{"compound": "Fe2(SeO3)3", "space_group": "P63/m", "method": "r2SCAN+D3", "remark": "D3 may have made this false", "formation energy per atom [eV/atom]": -1.12, "experiment": "Fe2(SeO3)3 (phase not stated): formation enthalpy = -1706.2 kJ/mol (298 K)"}
{"compound": "marcasite-type RuAs2", "space_group": "Pnnm", "method": "LDA", "formation energy per atom [eV/atom]": -0.43}
{"compound": "Pb3(B3O7)(NO3)", "space_group": "Pnma", "method": "vdW-DF-cx", "formation energy per atom [eV/atom]": -1.67}
{"compound": "carobbiite (KF)", "method": "r2SCAN+D3", "formation energy per atom [eV/atom]": -2.98, "experiment": "formation enthalpy = -568.6 kJ/mol (298 K)"}
{"compound": "Fe2Mo3O8", "space_group": "P63mc", "method": "vdW-DF-cx", "formation energy per atom [eV/atom]": -1.74}
{"compound": "SrTa2O6", "space_group": "Pnma", "method": "RPBE", "formation energy per atom [eV/atom]": -2.86}
{"compound": "cotunnite-type PbBr2", "space_group": "Pnma", "method": "BEEF-vdW, with its ensemble's spread", "formation energy per atom [eV/atom]": -0.98, "experiment": "formation enthalpy = -278.7 kJ/mol (standard enthalpy quoted from a thermochemical table)"}
{"compound": "cooperite (PtS)", "method": "revTPSS", "formation energy per atom [eV/atom]": -0.24, "experiment": "formation enthalpy = -81.6 kJ/mol (cooperite)"}
{"compound": "cubic perovskite RbCoF3", "method": "PBE+D3", "formation energy per atom [eV/atom]": -2.20}
{"compound": "K2Zn(CN)4", "space_group": "Fd-3m", "method": "revPBE", "formation energy per atom [eV/atom]": -0.14, "experiment": "formation enthalpy = -100 kJ/mol (298 K)"}
{"compound": "Ba3V4O13", "space_group": "C2/c", "method": "HSE06+D3", "formation energy per atom [eV/atom]": -2.80}
{"compound": "GdSi", "space_group": "Pnma", "method": "RPBE", "formation energy per atom [eV/atom]": -0.78}
{"compound": "Ba2YGaTe5", "space_group": "Cmc21", "method": "r2SCAN, corrected for spin-orbit coupling", "formation energy per atom [eV/atom]": -1.55}
{"compound": "Zr2Ga", "space_group": "I4/mcm", "method": "rVV10", "formation energy per atom [eV/atom]": -0.43, "experiment": "formation enthalpy = -160 kJ/mol (give or take 0.022, by direct synthesis calorimetry)"}
{"compound": "cotunnite-type SrH2", "method": "optB86b-vdW", "formation energy per atom [eV/atom]": -0.65, "experiment": "formation enthalpy = -177.5 kJ/mol (slightly distorted hcp, 298 K)"}
{"compound": "D03-ordered Fe3Al", "method": "r2SCAN0", "formation energy per atom [eV/atom]": -0.13, "experiment": "formation enthalpy = -78 kJ/mol (assessed experimental data)"}